Within DFT-r2SCAN, GeSi4C5 [I-4m2, No. 119] (remark: doubtful) is found to have an effective mass of electrons of 0.29 m_0. AgCuAl2 [P-3m1, No. 164] was studied in PET-OMAD-S (machine-learned potential), where its enthalpy of formation equals 0.01 eV/atom. cadmium sulfide [P63mc, No. 186] (lattice parameters set to CdSe values) was studied in PBE+D3 (remark: without LO-TO splitting), where its maximum zone-center phonon frequency (no LO-TO splitting) equals 246 cm-1. As measured, CdS (F-43m) has a highest zone-centre phonon of 246 cm⁻¹ (film, 4.1 nm, 100 K, in situ resonant Raman). Within DFT-PBE, scandium tantalate [Cmmm, No. 65] is found to have a hole conductivity effective mass (directional harmonic mean) of 2.138 m_0. Pb2SnI6 [P-3m1] (-1.5% biaxial strain in the (0001) plane) was studied in rVV10, where its V/N equals 41.6 Å³ per atom. Within SevenNet-0 (machine-learned potential), Ca2F3Cl [R3m, No. 160] is found to have a G_H of 22.72 GPa, a polycrystalline Young's modulus (Hill) of 58.99 GPa, an elastic tensor component C11 of 89.09 GPa, an elastic tensor component C12 of 34.73 GPa, an elastic tensor component C13 of 32.67 GPa and an elastic tensor component C33 of 65.69 GPa. Ti2Pt2GeSi [P-4m2, No. 115] (under biaxial strain of +0.75% in the (001) plane) was studied in DFT-PBEsol, where its V/N equals 17.0 Å³ per atom. Within PBE+D3(BJ), CdHgSeTe [P3m1] (-3% biaxial strain in the (0001) plane) is found to have a V/N of 31.3 Å³ per atom. Within DFT (LDA), Nb2GeAs [P63/mmc, No. 194] is found to have a DOS within ~0.2 eV of E_F of 0.562 states/eV per atom. Pt3In3Sn2 [Pmm2, No. 25] was studied in DFT-PBE, where its calculated VBM–CBM gap equals 0.00 eV. A sheet of HfVSe2Te2 was studied in r2SCAN+rVV10, where its DOS within ~0.2 eV of E_F equals 0.345 states/eV per atom, its spin polarisation near the Fermi level equals 57.11 % and its highest spin magnetic moment among all atomic sites equals 1.707 μB. Within DFT-PBEsol, AuZn4Al5 [Cm, No. 8] is found to have a mean radius of the first coordination shell around the zinc site of 2.805 angstrom. Within WC, Ba3SnTi2O9 [P4/mmm, No. 123] (P = 4 GPa) is found to have a calculated VBM–CBM gap of 1.81 eV. Within DFT-PBE, a sheet of yttrium chloride (biaxial in-plane strain ε = -1.5%) is found to have a softest optical mode frequency at q = 0 (negative if unstable) of 56.17 cm-1. Pb8S3Se5 [Pm, No. 6] (under biaxial strain of +0.8% in the (001) plane) was studied in optB88-vdW (remark: doubtful), where its effective mass of electrons equals 0.14 m_0. Within MACE-MPA-0 (machine-learned potential), ZrGeSiN4 [Pm, No. 6] (remark: without LO-TO splitting) is found to have a maximum zone-center phonon frequency (no LO-TO splitting) of 772 cm-1.